Hf$_{2}$Zr$_{2}$CN$_{3}$ (No. 47) by DFT (PBEsol) -> near-Fermi-level density of states (DOS, window half-width ≈ 0.2 eV) 0.298 states/eV per atom, VRH shear modulus G 176.9 GPa, Hill Young's modulus E$_{H}$ 436.0 GPa, isotropic Poisson ratio (VRH) 0.232, polycrystalline longitudinal sound velocity 6.969 km/s, transverse sound velocity v$_{t}$ of the polycrystalline aggregate 4.117 km/s
Ta$_{6}$GaSi (No. 200) by HISS -> near-Fermi-level density of states (DOS, window half-width ≈ 0.2 eV) 0.999 states/eV per atom
fluorite-type PtAl$_{2}$ (No. 225), under uniaxial strain of -2.4% in the [001] direction by HSE06 hybrid DFT -> near-Fermi-level density of states (DOS, window half-width ≈ 0.2 eV) 0.336 states/eV per atom, Fermi-surface average of v$_{F}$ 11.64 10⁵ m/s, E(ε) − E(0) 4.691 meV/atom, σ$_{uniaxial}$ (tensile > 0) -3.443 GPa
HfV$_{3}$Ga$_{2}$C$_{2}$ (No. 156) by r2SCAN+SOC -> near-Fermi-level density of states (DOS, window half-width ≈ 0.2 eV) 0.511 states/eV per atom
MoC (No. 63), at 4 GPa by DFT (PBEsol) -> near-Fermi-level density of states (DOS, window half-width ≈ 0.2 eV) 0.477 states/eV per atom, Fermi-surface average of v$_{F}$ 5.990 10⁵ m/s
2H-NbSe2 (P63/mmc), +1.5% shear strain between [1-100] and [0001] by rVV10 -> near-Fermi-level density of states (DOS, window half-width ≈ 0.2 eV) 1.012 states/eV per atom, E(ε) − E(0) 0.085 meV/atom, shear component of the stress tensor 0.074 GPa
2Ha-TaSe$_{2}$, applied [1$\bar{1}$00]–[0001] shear of +1.12% by r2SCAN+D3(BJ)-ATM -> near-Fermi-level density of states (DOS, window half-width ≈ 0.2 eV) 0.783 states/eV per atom, E(ε) − E(0) 0.072 meV/atom, shear component of the stress tensor 0.091 GPa
Sn$_{2}$SiGe$_{3}$ (No. 156) by MS2 -> near-Fermi-level density of states (DOS, window half-width ≈ 0.2 eV) 0.030 states/eV per atom
ScIr$_{2}$Al$_{3}$ (No. 191) by DFT (PBEsol) -> near-Fermi-level density of states (DOS, window half-width ≈ 0.2 eV) 0.618 states/eV per atom, VRH shear modulus G 82.12 GPa, Hill Young's modulus E$_{H}$ 210.3 GPa, C11 234.4 GPa, C12 103.2 GPa, C13 103.0 GPa
Co$_{2}$C (No. 58), -2.25% biaxial strain parallel to (001), zero out-of-plane strain by DFT-LDA -> near-Fermi-level density of states (DOS, window half-width ≈ 0.2 eV) 0.856 states/eV per atom
BaSrCaFeO$_{5}$ (No. 44), at 8 GPa by DFT (PBEsol) -> near-Fermi-level density of states (DOS, window half-width ≈ 0.2 eV) 0.359 states/eV per atom, spin polarization around the Fermi energy -84.71 %
η-AuSn4 (Ccce) by r2SCAN+SOC -> near-Fermi-level density of states (DOS, window half-width ≈ 0.2 eV) 0.411 states/eV per atom
Ni$_{4}$InSb (No. 12), same cell size and shape as Ni$_{4}$AgSb by DFT-LDA -> near-Fermi-level density of states (DOS, window half-width ≈ 0.2 eV) 0.631 states/eV per atom
Sc$_{4}$InSnC$_{2}$ (No. 187) by r2SCAN+SOC -> near-Fermi-level density of states (DOS, window half-width ≈ 0.2 eV) 0.309 states/eV per atom
SrSn$_{5}$ (No. 191) by SOGGA11 (remark: doubtful) -> near-Fermi-level density of states (DOS, window half-width ≈ 0.2 eV) 0.514 states/eV per atom
Ru5Ni (P4/mmm), on the lattice of Fe5Ni by HSE06 hybrid DFT -> near-Fermi-level density of states (DOS, window half-width ≈ 0.2 eV) 0.802 states/eV per atom
Cu3BiTe4 (C2/m) by HSE06 hybrid DFT -> near-Fermi-level density of states (DOS, window half-width ≈ 0.2 eV) 0.309 states/eV per atom
Ni$_{3}$In$_{2}$Ag (No. 191) by HISS -> near-Fermi-level density of states (DOS, window half-width ≈ 0.2 eV) 0.411 states/eV per atom
Ti$_{3}$Pb (No. 194) by GAM -> near-Fermi-level density of states (DOS, window half-width ≈ 0.2 eV) 1.253 states/eV per atom
Mg$_{3}$Ca (No. 225), same cell size and shape as Mg$_{3}$La by DFT (PBEsol) (remark: doubtful: the k-mesh, or the interpolation on it, may be too coarse) -> near-Fermi-level density of states (DOS, window half-width ≈ 0.2 eV) 0.595 states/eV per atom, Fermi-surface average of v$_{F}$ 6.246 10⁵ m/s
SrCuSn (No. 194) by DFT-LDA -> near-Fermi-level density of states (DOS, window half-width ≈ 0.2 eV) 0.927 states/eV per atom
Hf$_{2}$RuPd (No. 225) by vdW-DF -> near-Fermi-level density of states (DOS, window half-width ≈ 0.2 eV) 0.740 states/eV per atom, Fermi-surface average of v$_{F}$ 4.668 10⁵ m/s
WTiSi3C5 (P3m1) by HISS (remark: doubtful: the cell's symmetry or starting geometry may have kept it from a lower structure) -> near-Fermi-level density of states (DOS, window half-width ≈ 0.2 eV) 0.239 states/eV per atom
V$_{3}$Cu (No. 65), at 10 GPa by DFT-LDA -> near-Fermi-level density of states (DOS, window half-width ≈ 0.2 eV) 0.830 states/eV per atom, Fermi-surface average of v$_{F}$ 3.551 10⁵ m/s
BaAg$_{2}$AlS$_{4}$ (No. 23) by PBEsol+D3(BJ) -> near-Fermi-level density of states (DOS, window half-width ≈ 0.2 eV) 0.374 states/eV per atom
SrYGa$_{2}$ (No. 38) by DFT (PBEsol) (remark: doubtful: the average over energy may be far from the value at the Fermi level itself, and can even change the other way) -> near-Fermi-level density of states (DOS, window half-width ≈ 0.2 eV) 0.731 states/eV per atom
Sc$_{2}$SbTe (No. 166) by DFT-LDA -> near-Fermi-level density of states (DOS, window half-width ≈ 0.2 eV) 0.498 states/eV per atom, Fermi-surface average of v$_{F}$ 5.121 10⁵ m/s
B8 AlAs by WC -> near-Fermi-level density of states (DOS, window half-width ≈ 0.2 eV) 0.210 states/eV per atom, Fermi-surface average of v$_{F}$ 6.604 10⁵ m/s
rhombohedral LaFeO$_{3}$, at 7.5 GPa by DFT (PBEsol) -> near-Fermi-level density of states (DOS, window half-width ≈ 0.2 eV) 0.559 states/eV per atom, spin polarization around the Fermi energy -62.53 %, maximum site-projected spin moment 2.258 μB [observed: LaFeO3 (orthorhombic perovskite, Pnma) at ambient pressure: ordered moment = 4.6 μB (for Fe)]
Ca$_{3}$IrAl$_{3}$Si$_{2}$ (No. 189) by OFR2 (remark: doubtful) -> near-Fermi-level density of states (DOS, window half-width ≈ 0.2 eV) 0.678 states/eV per atom
Si$_{5}$C (No. 156), at 6 GPa by r2SCAN meta-GGA -> near-Fermi-level density of states (DOS, window half-width ≈ 0.2 eV) 0.101 states/eV per atom
AlPd$_{2}$Cu (No. 225) by r2SCAN+rVV10 -> near-Fermi-level density of states (DOS, window half-width ≈ 0.2 eV) 0.397 states/eV per atom, Fermi-surface average of v$_{F}$ 7.644 10⁵ m/s